Calculated properties

[r²SCAN+D3(BJ)-ATM] orthorhombic AgAlTe2 (silver aluminum telluride) (Amm2, no. 38): volume = 27.4 Å³ per atom [lab value: AgAlTe2 (I-42d): volume 29.31 Å³/atom (diffraction)]
[PBE] monoclinic Ni6Cr2V7 (P2/m, no. 10): volume = 12.0 Å³ per atom
[PBE+U] trigonal SnO2 (tin dioxide) (P3_221, no. 154): volume = 18.3 Å³ per atom [lab value: SnO2 (P42/mnm): volume 11.91 Å³/atom (diffraction)]
[SevenNet-l3i5 (machine-learned potential)] trigonal Ti2Zr3HfN6 (P-3m1, no. 164), uniaxially strained by +3% along [11-20]: volume = 11.4 Å³ per atom